Formula  Symmetry  System  experiment  Method  Remark  Volume [Å³ per atom]
rhombohedral magnesium beryllium zinc telluride (MgBeZn₂Te₄)  No. 160  -  -  r²SCAN  -  28.3
VNi  Pm-3m  -  -  LDA  doubtful  11.5
monoclinic lithium lutetium bismuth telluride (Li₂LuBiTe₄)  No. 10  -  -  PBEsol  -  27.7
orthorhombic GaIn₃SbAs₃  No. 38  -  -  HSE06  -  28.6
tetragonal barium copper oxide (BaCu₂O₂)  No. 141  external pressure of 9 GPa  BaCu2O2 (I41/amd) at ambient pressure: volume 16.48 Å³/atom (diffraction)  PET-MAD-S 1.6 (machine-learned potential)  -  14.9
tetragonal gallium phosphide (GaP)  No. 136  -  GaP (F-43m): volume 20.24 Å³/atom (diffraction)  r²SCAN  -  21.4
monoclinic zirconium molybdenum sulfide (ZrMoS₄)  No. 6  -  -  GFN1-xTB (tight binding)  doubtful: it relaxed to a cell whose proportions differ from the given one's by over 8%  19.4
ZnHg3Se4  Amm2  -  -  LDA  -  27.9